Simulation summary

BiAlW [No. 107] by DFT (PBE) → average DOS within approximately ±0.4 eV of the Fermi level 0.340 states/eV per atom
(110)-oriented zinc-blende BP surface [No. 216], 6.4 Å slab by DFT (PBEsol) (remark: doubtful: it includes the strain energy of another functional's geometry) → surface energy σ 2.17 J m⁻²
LiMgPtSn [F-43m], neutral Mg-on-Sn antisite, 32-atom cell, from the pure elements by RPBE (remark: doubtful: it includes the strain energy of another functional's geometry) → energy of formation -0.11 eV
RuCuAl4 [I422], (100) surface, 9.0 Å film by DFT (PBE) → calculated bandgap 0.00 eV
In<sub>3</sub>Pt<sub>2</sub>Mg [No. 160], neutral B<sub>i</sub>, 24-atom supercell, elemental reference states by DFT (PBEsol) (remark: doubtful: it includes the strain energy of another functional's geometry) → energy of formation 2.06 eV
Al4P2AsSb [R3m], (11-20) surface, 10.0 Å film by r2SCAN+rVV10 → E<sub>vac</sub> − E<sub>CBM</sub> 4.51 eV
Mg5ZnO6, (100) film, about 13 Å thick, with Cu for the outermost Mg by DFT (PBEsol) → mean nearest-neighbour (NN) spacing 2.105 Å, separation of the outermost nuclei along the surface normal 10.67 Å, distance from a substituted site to the nearest host atom in the film 2.109 Å
MoSiC2 [P3m1], (11-20) surface, 6.2 Å film by DFT-LDA → vacuum work function 4.86 eV
Ir<sub>4</sub>CuFeSe<sub>8</sub> [No. 216], neutral Fe<sub>Ir</sub>, 28-atom supercell, elemental reference states by MACE-MPA-0 (machine-learned potential) (remark: not the ground state) → energy of formation 0.15 eV
AgCuBr2 [P3m1] by DFT (PBEsol) (remark: doubtful: it includes the strain energy of another functional's geometry) → enthalpy of formation -0.32 eV atom⁻¹
polar orthorhombic HfO<sub>2</sub> [No. 29], Cu<sub>Hf</sub>, 1/8 substitution by r2SCAN meta-GGA → calculated largest spacing between adjacent energy levels near the Fermi level 4.034 eV, calculated E<sub>LUMO</sub> − E<sub>HOMO</sub> 0.422 eV [experimental value: undoped HfO2 (phase not stated): band gap = 5.8 eV (approximate value)]
spinel MgIn2O4 [Fd-3m], neutral Mg vacancy, 28-atom cell by DFT (PBEsol) → total magnetic moment per cell 2 μ_B, highest spin moment of any atom 0.383 μ_B
MoS<sub>2</sub>, neutral V<sub>Mo</sub> in a sheet, in-plane strain ε<sub>xx</sub> = ε<sub>yy</sub> = +1.2%, 36 atoms per cell by HSE06 hybrid DFT (remark: doubtful) → calculated largest spacing between adjacent energy levels near the Fermi level 0.666 eV, calculated E<sub>LUMO</sub> − E<sub>HOMO</sub> 0.666 eV
In<sub>4</sub>Sb<sub>3</sub>As [No. 215], neutral As<sub>i</sub>, 32-atom host supercell by r2SCAN+D3(BJ) (remark: doubtful: the moment doesn't fit the electron count, so bands are partly filled on this k-mesh) → total magnetic moment per cell 0.750 μ_B, highest spin moment of any atom 0.137 μ_B
Sn<sub>2</sub>S<sub>3</sub>Se [No. 156], neutral V<sub>S</sub> (site 2 of 6), 36-atom supercell, elemental reference states by DFT-LDA (remark: doubtful: it includes the strain energy of another functional's geometry) → energy of formation 1.54 eV
AlAgTe<sub>2</sub> [No. 122] by DFT (PBEsol) → calculated bandgap 1.10 eV [experimental value: band gap = 2.35 eV (chalcopyrite)]
HfZr2TiSe8 [P2/m], sheet, 2 layers by rev-vdW-DF2 → average DOS within approximately ±0.2 eV of the Fermi level 0.123 states/eV per atom
Sn<sub>6</sub>CuAu<sub>5</sub> [No. 164], neutral V<sub>Sn</sub> (site 1 of 3), 36-atom supercell, elemental reference states by r2SCAN+rVV10 (remark: doubtful) → energy of formation 1.25 eV
Hf<sub>3</sub>SSe<sub>5</sub> [No. 156], Ti<sub>Hf</sub> (site 1 of 3), 1/12 substitution by PBE+D3(BJ) → lattice constant a 3.687 Å, c lattice constant 18.00 Å, ⟨d⟩ from the doped site to its 6 NNs 2.534 Å, ΔV/V (per-atom volumes) -1.189 %
HfBaCCl [No. 160] by PET-OMat-S (machine-learned potential) → enthalpy of formation -0.86 eV atom⁻¹
insoluble anhydrite (CaSO<sub>4</sub>) by PBEsol+D3(BJ) (remark: doubtful: it includes the strain energy of another functional's geometry) → enthalpy of formation -2.41 eV atom⁻¹ [experimental value: formation enthalpy = -1434.5 kJ/mol (anhydrite, 298 K)]
Sn<sub>2</sub>ZrSeS<sub>5</sub>, isolated sheet by DFT (PBEsol) → enthalpy of formation -0.74 eV atom⁻¹
(110)-oriented Sn<sub>2</sub>In<sub>3</sub> surface [No. 12], 4.6 Å slab by DFT (PBE) → mean nearest-neighbour (NN) spacing 3.097 Å, film thickness (nucleus to nucleus) 2.626 Å, shortest interatomic distance 3.079 Å
(100)-oriented AlNaSi surface [No. 129], 4.1 Å slab by r2SCAN meta-GGA → valence band maximum below the vacuum level 3.26 eV
Al, (111) film, about 12 Å thick, with Sn for the outermost Al by DFT-LDA → vacuum work function 4.38 eV
Si<sub>4</sub>GeC<sub>3</sub> [No. 215], Sn<sub>Si</sub>, 1/16 substitution by PET-OMat-S (machine-learned potential) → substitutional energy 1.58 eV
Hf2TiGeO8 [P1] by HSEsol (remark: doubtful: it includes the strain energy of another functional's geometry) → energy of mixing ΔE<sub>mix</sub> (reference states: HfTiO<sub>4</sub> and HfGeO<sub>4</sub>, both in space group Pc) 1.684 meV atom⁻¹
Mn<sub>3</sub>MgLiNaO<sub>8</sub> [No. 160] by DFT (PBE) (remark: doubtful) → directionally averaged hole effective mass (harmonic mean) 8.341 m_0
Pb<sub>2</sub>SeTe [No. 166], As<sub>Se</sub>, 1/7 substitution by DFT (PBE) → calculated largest spacing between adjacent energy levels near the Fermi level 0.523 eV, calculated E<sub>LUMO</sub> − E<sub>HOMO</sub> 0.000 eV [experimental value: undoped PbSe0.5Te0.5 (alloy, Fm-3m): band gap = 0.3 eV (300 K, optical gap)]
Zn<sub>3</sub>Hg<sub>2</sub>S<sub>4</sub>Se [No. 160] by PBEsol+D3 → calculated smallest direct gap 0.431 eV
CuNaSe [No. 129], neutral V<sub>Na</sub>, 24-atom supercell, elemental reference states by r2SCAN meta-GGA → energy of formation 1.58 eV
antifluorite Mg<sub>2</sub>Ge [No. 225], neutral V<sub>Mg</sub>, 24-atom simulation cell, Ge-rich chemical potentials by DFT (PBEsol) (remark: doubtful) → energy of formation 1.28 eV